Calculated properties

DFT-r2SCAN gives hexagonal Ti6InSn in P-6m2 a bulk resistivity at room temperature of 93.7 micro-ohm cm.

DFT-PBEsol gives monoclinic Hf2TiZrN4 in P2/m a bulk resistivity at room temperature of 16.6 micro-ohm cm.

DFT-r2SCAN predicts that orthorhombic TiMo2Si6 in C222 (remark: doubtful) has a bulk resistivity at room temperature of 76.3 micro-ohm cm.

DFT-PBEsol gives VTiSiGe3 in C2 a bulk resistivity at room temperature of 17.8 micro-ohm cm.

Measurements on CoAl (Pm-3m) find a resistivity of 14 μΩ cm (295 K). DFT-PBEsol gives CoAl in P4/mmm a bulk resistivity at room temperature of 3.7 micro-ohm cm.

DFT-r2SCAN gives MgLa2InN in P4/mmm (remark: doubtful) a bulk resistivity at room temperature of 57.5 micro-ohm cm.

DFT-r2SCAN gives cubic CaYRh2 in Fm-3m (constrained to the CaYPt2 lattice) a bulk resistivity at room temperature of 4.1 micro-ohm cm.

DFT-r2SCAN predicts that GaAl2N2P in P3m1 (-0.75% uniaxial strain along [11-20]) (remark: doubtful) has a bulk resistivity at room temperature of 34.8 micro-ohm cm.

DFT-PBEsol gives hexagonal Zr6GaZn in P-6m2 (remark: doubtful) a bulk resistivity at room temperature of 121.5 micro-ohm cm.

DFT-PBEsol predicts that orthorhombic lanthanum trialuminide (LaAl3) in Pmmn has a bulk resistivity at room temperature of 32.5 micro-ohm cm.

DFT-PBEsol predicts that trigonal Ga3NAs2 in P3m1 (at 3 GPa) (remark: doubtful) has a bulk resistivity at room temperature of 77.3 micro-ohm cm.

DFT-r2SCAN gives tetragonal silver(I,III) oxide (AgO) in P4_2/mmc a bulk resistivity at room temperature of 106.3 micro-ohm cm.

DFT-PBEsol gives orthorhombic Sc2HfRu3Si3 in Amm2 a bulk resistivity at room temperature of 42.6 micro-ohm cm.

DFT-PBEsol predicts that tetragonal ScIn2Al in P4/mmm has a bulk resistivity at room temperature of 12.0 micro-ohm cm.

DFT-PBEsol gives tetragonal BaIrRhP2 in I-4m2 a bulk resistivity at room temperature of 32.9 micro-ohm cm.

DFT-PBEsol predicts that hexagonal Ti6Si2As in P-62m has a bulk resistivity at room temperature of 30.0 micro-ohm cm.